Task: estimate the r2SCAN+rVV10 result for Cu5GaO3S in #164.
Answer: energy of formation -0.73 eV/atom

Q: What does DFT (r2SCAN) give for BaTa3Zn5 in Pmma?
A: The density is 9.33 g/cm³, the energy above competing phases is 79 meV/atom, the cohesive energy is 3.79 eV/atom and the states at Fermi level is 0.72 per eV per atom.

Q: What does r2SCAN+rVV10 give for O2Te in #11 (no spin)?
A: The volume is 15.5 Å³/atom.
Experiment gives O2Te (P41212) a volume of 14.70 Å³/atom (diffraction).

Q: What does DFT (r2SCAN) give for Mn2Nb2Si in #12?
A: The volume is 14.4 Å³/atom.

Q: What does r2SCAN+rVV10 give for LaRhSe in P63/mmc?
A: The density is 8.34 g/cm³, the cohesive energy is 5.69 eV/atom and the states at Fermi level is 0.182 per eV per atom.

Task: estimate the DFT (r2SCAN) result for Al9BaFe2 in #191.
Answer: density 3.76 g/cm³, energy above competing phases -11 meV/atom, cohesive energy 3.91 eV/atom and states at Fermi level 0.46 per eV per atom
Experimentally, Al9BaFe2 (P6/mmm) has a density of 3.64 g/cm³ (single crystal, measured density).

Q: What does hybrid DFT (HSE06) give for 2H-SeZn?
A: The volume is 23.2 Å³/atom.
When it is measured, the volume is 22.39 Å³/atom (diffraction).

Q: What does DFT (r2SCAN) give for CuF6Pd2 in #61?
A: The volume is 11.9 Å³/atom.

Task: estimate the DFT (r2SCAN) result for the CuMn2(010) surface in #69.
Answer: work function 3.89 eV

Task: estimate the DFT (r2SCAN) result for Ge4Nb11 in #12 (no spin).
Answer: density 8.35 g/cm³, cohesive energy 6.16 eV/atom and states at Fermi level 0.471 per eV per atom

Q: What does DFT (r2SCAN) give for AgGePd3 in #2?
A: The energy of formation is -0.34 eV/atom.

Task: estimate the DFT (r2SCAN) result for MgHfZn2 in Cmcm.
Answer: volume 17.9 Å³/atom

Q: What does r2SCAN+U give for MgO4SiV in #74?
A: The bulk modulus is 196 GPa.

Task: estimate the DFT (r2SCAN) result for FMgPSr in #12.
Answer: volume 20.9 Å³/atom

Q: What does DFT (r2SCAN) give for I6Sr2Zn in #2?
A: The density is 4.29 g/cm³, the energy above competing phases is 50 meV/atom and the cohesive energy is 2.89 eV/atom.

Task: estimate the DFT (r2SCAN) result for the (11-20) surface of MnSnO3 in R3c.
Answer: surface energy 1.50 J/m2

Q: What does r2SCAN+rVV10 give for Ni4Pd in #139?
A: The energy of formation is 0.04 eV/atom.

Task: estimate the DFT (r2SCAN) result for the BaBi3Pd5(010) surface in #63.
Answer: surface energy 0.69 J/m2

Q: What does the RPA on the rivals' mixture (on r2SCAN's orbitals) give for Be4N4Si in #25?
A: The energy above the rivals' mixture by the RPA is 61 meV per atom.

Task: estimate the DFT (r2SCAN) result for Si5Sn in #164.
Answer: energy of formation 0.05 eV/atom

Q: What does hybrid DFT (HSE06) give for Al3FeO6 in #187?
A: The calculated least direct gap is 3.21 eV.

Task: estimate the r2SCAN+rVV10 result for Te4WZr in #149.
Answer: volume 28.9 Å³/atom

Q: What does hybrid DFT (HSE06) give for B8O3S6 in P321?
A: The calculated band gap is 3.90 eV.

Task: estimate the DFT (r2SCAN) result for Y2Zn2O5 in C2/m.
Answer: net moment 0.00 μB/atom

Q: What does DFT (r2SCAN) give for Hf2Mo2W3Zn in #123?
A: The shear modulus is 102 GPa and the Young's modulus is 262 GPa.

Task: estimate the r2SCAN+rVV10 result for Mo2O7Sn in #62.
Answer: volume 11.7 Å³/atom

Task: estimate the DFT (r2SCAN) result for the BaFMgSb(001) surface in #129.
Answer: surface energy 0.71 J/m2

Q: What does r2SCAN+rVV10 give for O7Rh2W in #4 (remark: the magnetic order is undecided)?
A: The largest atomic moment is 0.38 μB, the magnetisation is 0.18 T, the size of the spin polarisation at Fermi level is 12 % and the lead of parallel spins over the best other order is 0.0 meV per magnetic atom.

Q: What does r2SCAN+rVV10 give for the BaBi2CdIn(10-17) surface in #166?
A: The surface energy is 0.38 J/m2.

Q: What does r2SCAN+rVV10 give for F3Sb in #160?
A: The net moment is 0.00 μB/atom.

Task: estimate the r2SCAN+rVV10 result for OS3Sn2 in #2.
Answer: energy of formation -0.76 eV/atom

Q: What does hybrid DFT (HSE06) give for CuFLiO3P in #62?
A: The energy of formation is -2.02 eV/atom.